Simulation summary

DSH run on PbTiTeO6 (P-6c2) finished: theoretical Eg^dir = 3.805 eV
HSE06 run on brannerite-type ZnV2O6 (C2/m), -3% biaxial strain in the (010) plane finished: theoretical Eg^dir = 3.582 eV; vs measured: unstrained ZnV2O6 (C2/m): smallest direct gap = 2.6 eV (powder, diffuse reflectance)
HSE06+D3 run on C4H9NO4Se (Pc, No. 7) finished: theoretical Eg^dir = 5.369 eV
r2SCAN50 run on InGaAl8As4P6 (Pm, No. 6), (001) biaxial strain, ε = -1.5% finished: theoretical Eg^dir = 4.073 eV
evGW0@r2SCAN run on Ta3NbO10 (Cm, No. 8), at a pressure of 8 GPa (remark: doubtful: the cell's symmetry or starting geometry may have kept it from a lower structure) finished: theoretical Eg^dir = 4.339 eV
GLLB-SC run on LiZnCdGaSe4 (I-4, No. 82), +2.25% biaxial strain parallel to (110), zero out-of-plane strain finished: theoretical Eg^dir = 2.456 eV
HSE06 run on In4SiGeS10 (P1, No. 1) finished: theoretical Eg^dir = 2.790 eV, directional harmonic mean hole mass ⟨1/mh*⟩⁻¹ = 0.911 m_e
DD-PBE0 run on Al2TiO5 (dialuminium titanium pentaoxide) (Pnnm, No. 58) finished: theoretical Eg^dir = 6.791 eV
evGW0@r2SCAN run on C12H6N2O2S2 (P2_1/c, No. 14) finished: theoretical Eg^dir = 2.696 eV
mBJ run on BaSr4O5 (C2/m, No. 12) finished: theoretical Eg^dir = 4.526 eV
M11 run on Sc6WO12 (R-3) finished: theoretical Eg^dir = 10.32 eV
DD-PBE0 run on Rb4WO5 (I4), on the lattice of Cs4WO5 finished: theoretical Eg^dir = 5.363 eV